| Compound | Space group | Case | experimental value | Theory | Remark | Result |
|---|---|---|---|---|---|---|
| ZrTiNb2N4 | C2/m | -1% uniaxial strain along [100] | - | DFT-PBE | - | longest distance from Ti to its first shell of neighbours 2.228 Å; mean transverse strain 0.312 % |
| AlB₃N₄ | P6̄m2, hexagonal | - | - | PBE+D3(BJ) | - | hole mass (harmonic mean over directions) 1.242 m_e |
| TiZr₂HfSi₄ | Pm, monoclinic | +2.4% biaxial strain in the (100) plane | - | DFT-PBEsol | - | volume 17.1 Å³ per atom |
| SnTaCa₂O₆ | P4/mmm, tetragonal | at 5 GPa | - | DFT (LDA) | - | density of states within about 0.2 eV of the Fermi level 0.398 states/eV per atom |
| magnesium germanium nitride | P3m1, trigonal | - | MgGeN2 (Pna21): band gap = 4.28 eV (film, optical transmittance) | DFT (r2SCAN) | - | theoretical smallest direct gap 0.608 eV |
| In₃GaO₆ | Pm, monoclinic | +1% uniaxial strain along [100] | - | DFT-PBEsol | doubtful | hole mass (harmonic mean over directions) 2.029 m_e |
| hexagonal barium titanate | - | +4.5% shear strain between [0001] and [1-100] | - | rigid-ion Morse (force field) | - | energy relative to the unstrained cell 5.370 meV/atom; shear stress 2.874 GPa |
| vanadium(II) chloride | C2/m, monoclinic | +2.25% biaxial strain in the (001) plane | - | PBE+D3(BJ) | - | net moment 0.00 μB per atom |
| Ge2ZrTiO6 | P4/mmm | - | - | MACE-MPA-0 (machine-learned potential) | - | lowest optical phonon at the zone centre (negative if imaginary) -265.4 cm⁻¹ |
| AlInO₃ | Cm, monoclinic | - | - | DFT-PBEsol | - | shortest distance from Al to its first shell of neighbours 1.773 Å; longest distance from Al to its first shell of neighbours 2.031 Å |
| Tl₂ClI | - | 2D form | - | DFT (LDA) | doubtful | electron affinity 2.98 eV |
| CoNi2Pd | Cmmm | - | - | DFT-PBE | - | density 9.654 g/cm³; mean distance to the nearest neighbour 2.577 Å; lattice constant a 5.159 Å; lattice constant b 7.251 Å; lattice constant c 2.600 Å; mean distance from the Pd site to its 12 nearest neighbours 2.581 Å |
| delafossite silver indium oxide | - | -1.2% biaxial strain in the (10-10) plane | unstrained AgInO2 (3-layer polytype, R-3m): smallest direct gap = 3.0 eV (powder, diffuse reflectance) | HSE06+D4 | - | theoretical smallest direct gap 2.673 eV |
| AlGaP₂ | P4̄m2, tetragonal | -1.2% biaxial strain in the (110) plane | - | DFT-PBEsol | - | energy relative to the unstrained cell 2.570 meV/atom; mean in-plane stress, positive in tension -1.656 GPa |
| HfCd₂GeO₆ | R3, rhombohedral | - | - | PET-OMat-S (machine-learned potential) | - | volume 11.8 Å³ per atom |
| Cr₂CdCaO₆ | Pmc2₁, orthorhombic | - | - | PBE+U | - | volume 10.9 Å³ per atom |
| Zn4S2SeTe | P3m1 | P3m1 order with 40% unlike pairs | - | Stillinger-Weber (force field) | - | energy relative to the P3m1 order with 20% unlike pairs 3.451 meV/atom |
| CoLuSi₂O₇ | Cmme, orthorhombic | - | - | PBE+U | - | energy of formation -2.93 eV per atom |
| NbBiCa₂O₆ | P4/mmm, tetragonal | - | - | DFT-PBEsol | - | volume 14.7 Å³ per atom |
| FeSi-type AlPt | - | - | - | PET-OMat-S (machine-learned potential) | - | longitudinal speed of sound in a polycrystal 4.757 km/s; transverse speed of sound in a polycrystal 2.433 km/s; elastic Debye temperature 330.3 K |
| VAsCl | Amm2 | -3% biaxial strain in the (100) plane | - | PBE+D3(BJ) | - | net moment 0.02 μB per atom |
| Fe₂KRb₂F₇ | I4/mmm, tetragonal | - | - | DFT (r2SCAN) | - | net moment 0.00 μB per atom |
| InMn₃N | Pm3̄m, cubic | - | saturation moment per atom = 0.618 μB (perovskite, ferromagnetic, per Mn atom) | AM05 | - | net moment 0.66 μB per atom |
| MgGeO₂ | P4mm, tetragonal | at 3 GPa | - | HSE06@PBE | - | theoretical band gap 2.12 eV |